Simulation summary

## ordered W0.5Mo0.5Se2, 2D form, ΔL/L_0 = +1.5% along the in-plane direction orthogonal to a shortest lattice vector, other dimensions clamped
GFN1-xTB (tight binding) results
calculated band gap: 1.54 eV

## tantalum hafnium silicide TaHfSi2 (R-3m, rhombohedral)
GGA-PBE results
calculated band gap: 0.00 eV

## cubic ZrBaO3, -0.75% biaxial strain parallel to (001)
GW (G0W0 from PBEsol) results
calculated band gap: 4.68 eV
experiment: unstrained ZrBaO3 (cubic perovskite, Pm-3m): band gap = 5.33 eV

## Co4N (Pm-3m), on the lattice of Mn4N
DFT-LDA results
calculated band gap: 0.00 eV

## CuIn (Pm-3m)
r2SCAN meta-GGA results
calculated band gap: 0.00 eV

## tetragonal perovskite NbKO3, +2.4% strain applied along the [100] axis
HSE06 hybrid DFT results
calculated band gap: 2.82 eV

## Cd2Ge2N3I3 (R3)
rVV10 results
calculated band gap: 0.00 eV

## sodium niobium sulfide NaNbS2 (P63/mmc, hexagonal), -2.25% biaxial strain parallel to (0001)
HSE06@PBE results
calculated band gap: 1.08 eV

## SnSi6C7 (R3m, rhombohedral), [0001]–[1-100] shear strain: +6.75%
DFT-LDA results
calculated band gap: 0.53 eV

## tungsten molybdenum rhenium sulfide WMo2Re2S10, 2D form, in-plane ε_xx = ε_yy = +3.6%
AM05 results
calculated band gap: 0.40 eV

## Au-Ag-Sn compound AuAg3Sn4 (C2/m, monoclinic)
PW91+SOC results
calculated band gap: 0.00 eV

## ottemannite Sn2S3, [010]–[001] shear strain: +2.25%
HSE06 hybrid DFT results
calculated band gap: 1.09 eV
experiment: unstrained Sn2S3 (Pnma): band gap = 1.14 eV (powder, optical measurement)